At the optB88-vdW level, PbZnSe2 in P3m1 shows a formation energy of -0.52 eV per atom.

According to MACE-MPA-0 (machine-learned potential), TaMn2 in P63/mmc has a formation energy of -0.29 eV per atom. Experiment gives it a formation enthalpy of -43 kJ/mol, or -0.15 eV per atom (give or take 0.026, by direct synthesis calorimetry).

According to PET-OMat-S (machine-learned potential), As3Ga8P5 in Pm has a formation energy of -0.37 eV per atom.

According to MACE-MPA-0 (machine-learned potential), SSeW in P-6m2 (remark: doubtful: it includes the strain energy of another functional's geometry) has a formation energy of -0.65 eV per atom.

According to LDA, CWZr in Pm (remark: doubtful: it includes the strain energy of another functional's geometry) has a formation energy of -0.02 eV per atom.

According to MACE-MPA-0 (machine-learned potential), AsOTa in C2/m has a formation energy of -1.27 eV per atom.

According to PBEsol, beta-Sn3N4 in P63/m has a formation energy of 0.12 eV per atom.

At the PET-OMat-S (machine-learned potential) level, KLiMoN2 in P-4m2 shows a formation energy of -0.39 eV per atom.

According to MACE-MPA-0 (machine-learned potential), W2Co3Ag in R-3m has a formation energy of 0.45 eV per atom.

According to PW91, Au2In in P63/mmc has a formation energy of -0.09 eV per atom.

According to PBEsol, NbSbSe4 in P-6m2 (remark: doubtful: it includes the strain energy of another functional's geometry) has a formation energy of -0.34 eV per atom.

According to PET-OMAD-S (machine-learned potential), Al2N4ScY in R-3m has a formation energy of -1.51 eV per atom.

At the PBE level, BiFe2O6Ti in R3 shows a formation energy of -1.68 eV per atom.

At the PBE level, SeTe2Zn3 in I-4m2 shows a formation energy of -0.44 eV per atom.

At the RPBE level, MnNiRhSn in F-43m shows a formation energy of -0.28 eV per atom.

According to PET-OMat-S (machine-learned potential), Ge4Ni3Pt in R3 has a formation energy of -0.17 eV per atom.